First-principles data

B6C6LaY (R3m) was studied in revPBE, where its density of states within about 0.4 eV of the Fermi level equals 0.190 states/eV per atom. 4H-carborundum (10 GPa) was studied in GGA-PBEsol, where its change in volume equals -4.064 %. As measured, WSe2 (P63/mmc) has a highest zone-centre phonon of 310 cm⁻¹ (resonant Raman scattering). 2H-tungsten(IV) selenide was studied in PBE+D3(BJ) (remark: without LO-TO splitting), where its top optical phonon equals 306 cm-1. Within LDA, magnesium hafnate (P4mm) is found to have an energy of formation of -3.2 eV/atom. Al2AsInN4 (P-42m) was studied in GGA-PBEsol (remark: doubtful: the cell is unstable against strain in DFT), where its elastic constant C11 equals 200.5 GPa, its elastic constant C12 equals 125.1 GPa, its elastic constant C13 equals 128.6 GPa, its elastic constant C33 equals 224.3 GPa and its elastic constant C44 equals -186.2 GPa. Ni3Au4 (Cm) (spins alternating (010) planes) was studied in GGA-PBEsol (remark: doubtful: a label or description may not fit the structure that was computed), where its volume equals 14 Å³/atom. AsGa6N5 (P31m) (+2.4% (0001) biaxial strain) was studied in GGA-PBE, where its calculated band gap equals 0.9 eV. Within GGA-PBEsol, CuFeLa4O8 (Cmmm) (+1.6% (010) biaxial strain) is found to have a longest distance from Fe to its first shell of neighbours of 1.897 Å and a strain normal to the (010) plane of -1.133 %.